First-principles data

| Compound | Space group | System | Functional | Remark | Result | experiment |
|---|---|---|---|---|---|---|
| chalcopyrite MgSiN2 | I-42d | neutral Si vacancy, 32-atom cell | PBE+D4 | - | calculated maximum bandgap in the neighbourhood of the Fermi energy 2.077 eV; calculated gap between the highest occupied and lowest unoccupied levels 0.498 eV | undoped MgSiN2 (wurtzite-type superstructure, orthorhombic, Pna21): band gap 5.6 eV (powder, X-ray absorption and emission spectroscopy) |
| GeSi5 | #10 | antimony incorporated on the germanium sublattice, 1/4 substitution | optB86b-vdW | - | calculated maximum bandgap in the neighbourhood of the Fermi energy 0.462 eV; calculated gap between the highest occupied and lowest unoccupied levels 0.000 eV | - |
| ordered Sn0.5Ge0.25Si0.25O2 | #35 | neutral vacant oxygen site (site 1 of 4), 24-atom supercell | HSE06@PBE | - | calculated maximum bandgap in the neighbourhood of the Fermi energy 3.338 eV; calculated gap between the highest occupied and lowest unoccupied levels 3.338 eV | - |
| WMoSSe3 | P3m1 | - | GGA-PBE | - | calculated maximum bandgap in the neighbourhood of the Fermi energy 0.862 eV; calculated gap between the highest occupied and lowest unoccupied levels 0.862 eV | - |
| B-niobium pentoxide | #15 | nitrogen incorporated on the oxygen sublattice (next to 3 Nb), 1/20 substitution | HSE06@PBE | doubtful | calculated maximum bandgap in the neighbourhood of the Fermi energy 2.483 eV | undoped Nb2O5 (phase not stated): band gap 3.49 eV (approximate) |
| AlIn2ScO6 | #146 | - | GGA-PBE | - | calculated maximum bandgap in the neighbourhood of the Fermi energy 2.605 eV; calculated gap between the highest occupied and lowest unoccupied levels 2.605 eV | - |
| potassium zirconate (K2ZrO3) | #62 | rubidium incorporated on the potassium sublattice, 1/8 substitution | HSE06@PBE | - | calculated maximum bandgap in the neighbourhood of the Fermi energy 5.306 eV; calculated gap between the highest occupied and lowest unoccupied levels 5.306 eV | - |
| MnSe | R-3m | - | HSE | - | calculated maximum bandgap in the neighbourhood of the Fermi energy 2.321 eV; calculated gap between the highest occupied and lowest unoccupied levels 2.321 eV; max. atomic spin moment ms 4.456 μ_B | MnSe (NaCl type, Fm-3m): band gap 2.5 eV |
| WCu2P2Cl2 | - | nanosheet | PW91 | - | calculated maximum bandgap in the neighbourhood of the Fermi energy 0.822 eV; calculated gap between the highest occupied and lowest unoccupied levels 0.822 eV | - |
| ordered GaSe0.75S0.25 | #156 | neutral vacant selenium site (site 2 of 3), biaxially strained by -2.4% in the (0001) plane, cell of 32 atoms | HSE06@PBE | doubtful: the step to a band edge, which was taken from another method's bands, may not hold here | calculated maximum bandgap in the neighbourhood of the Fermi energy 0.930 eV; calculated gap between the highest occupied and lowest unoccupied levels 0.930 eV | - |
| Mg3FCl5 | P3m1 | - | LDA | - | calculated maximum bandgap in the neighbourhood of the Fermi energy 4.413 eV; calculated gap between the highest occupied and lowest unoccupied levels 4.413 eV | - |
| MgKP | #129 | barium incorporated on the potassium sublattice, 1/8 substitution | GGA-PBE | - | calculated maximum bandgap in the neighbourhood of the Fermi energy 1.753 eV; calculated gap between the highest occupied and lowest unoccupied levels 0.000 eV | - |